Calculated properties

| Crystal | Space group | System | measured | Functional | Remark | Result |
|---|---|---|---|---|---|---|
| Ga3AlN3P | R3m, #160 | ε_biax = -1.5% in the (0001) plane, all other strains zero | - | evGW@r2SCAN | - | calculated smallest direct gap 1.123 eV |
| Ge2SSe | - | 2D form | - | DFT (PBEsol) | - | electron affinity 3.4 eV |
| D023 Pd3In | - | ε_biax = +1% in the (001) plane, all other strains zero | - | DFT-LDA | - | calculated band gap 0.0 eV |
| RbGeCl3 | Amm2 | - | RbGeCl3 (P21/m): optical gap = 3.9 eV (powder, UV-visible absorption edge) | hybrid DFT (HSE06) | doubtful: two programs disagree under PBEsol | calculated smallest direct gap 1.953 eV |
| Zn3SeTe2 | C222, #21 | - | - | PET-OMAD-S (machine-learned potential) | - | shear modulus (Hill average) 28.38 GPa; Young's modulus (Hill average) 73.11 GPa; Poisson's ratio (Hill average) 0.288; longitudinal speed of sound in a polycrystal 3.904 km/s; transverse speed of sound in a polycrystal 2.131 km/s; elastic Debye temperature 247.1 K |
| Y3Ge7 | Cmmm, #65 | biaxially strained by +2.4% in the (001) plane | - | DFT (PBEsol) | - | calculated band gap 0.0 eV |
| Cs2NaLi2Br5 | P1, #1 | uniaxial strain ∥ [100]: -1.5% | - | PET-OMAD-S+D3(BJ) (machine-learned potential) | - | energy relative to the unstrained cell 0.323 meV/atom; uniaxial stress, positive in tension -0.244 GPa |
| RaCrS2 | P4/nmm, #129 | biaxially strained by +3% in the (001) plane | - | DFT (PBEsol) | - | lattice constant a 4.735 Å; lattice constant c 9.005 Å; density 5.627 g/cm³; mean distance to the nearest neighbour 2.586 Å; shortest distance from Ra to its first shell of neighbours 3.151 Å; longest distance from Ra to its first shell of neighbours 3.912 Å |
| NiPt | Pmma, #51 | under an applied pressure of 9 GPa | - | DFT (r2SCAN) | - | longest distance from Pt to its first shell of neighbours 2.737 Å; change in volume -3.571 % |
| Na2Al2As3 | P21/c, #14 | ε_biax = +2.4% in the (010) plane, all other strains zero | - | DFT (PBEsol) | - | calculated band gap 1.1 eV |
| Nb2GaC MAX phase | P63/mmc, #194 | [11-20] axis strained by +2.4%, remaining dimensions unchanged | - | MGGAC | - | density of states within about 0.2 eV of the Fermi level 0.429 states/eV per atom |
| Ga2Al3AsSb4 | Cm, #8 | - | - | DFT (PBEsol) | - | calculated smallest direct gap 0.388 eV |
| Hg3S2Te | Cc, #9 | ordered variant in Cc | - | Stillinger-Weber (force field) | - | volume 28 Å³/atom |
| Pb3Si3N8 | P-6 | -0.8% biaxial strain in the (0001) plane | - | MS1 | - | energy relative to the unstrained cell 1.764 meV/atom; mean in-plane stress, positive in tension -1.949 GPa |
| InAl5P2As4 | P3m1 | -1% biaxial strain in the (0001) plane | - | PBEsol+SOC | - | hole mass (harmonic mean over directions) 0.240 m_e |
| WTi2S2Se4 | P3m1, #156 | biaxially strained by -1% in the (0001) plane | - | rev-vdW-DF2 | - | volume 21 Å³/atom |
| Pt3CuAl3 | R3m | - | - | EAM (force field) | doubtful: it relaxed to a cell whose proportions differ from the given one's by over 8% | lowest optical phonon at the zone centre (negative if imaginary) 41.31 cm⁻¹ |
| FePt2Ni4 | C2/m, #12 | - | - | DFT (r2SCAN) | - | density of states within about 0.2 eV of the Fermi level 0.937 states/eV per atom; spin polarisation near the Fermi level -68.69 %; largest spin moment on one atom 3.258 μB |
| Cu2HgGeSeTe3 | Cm, #8 | biaxially strained by -1.2% in the (001) plane | - | hybrid DFT (HSE06) | doubtful | calculated band gap 0.3 eV |
| Ag2POF5 | Imm2 | on the lattice of Ag2AsOF5 | - | DFT (r2SCAN) | doubtful | hole mass (harmonic mean over directions) 7.694 m_e |
| Cd3HgZn4Se8 | R3m | at 6 GPa | - | DFT (PBEsol) | - | calculated band gap 0.3 eV |
| InAl5N5Sb | P3m1, #156 | - | - | hybrid DFT (HSE06) | - | density of states within about 0.4 eV of the Fermi level 0.070 states/eV per atom |
| AlInCr2O8 | P-3m1 | on the lattice of ScInCr2O8 | - | DFT (r2SCAN) | - | shear modulus (Hill average) 19.67 GPa; Young's modulus (Hill average) 47.08 GPa; elastic constant C11 115.2 GPa; elastic constant C12 34.51 GPa; elastic constant C13 3.21 GPa |
| Mg2AgGaTe3Se | Cc, #9 | - | - | hybrid DFT (HSE06) | - | calculated band gap 1.2 eV |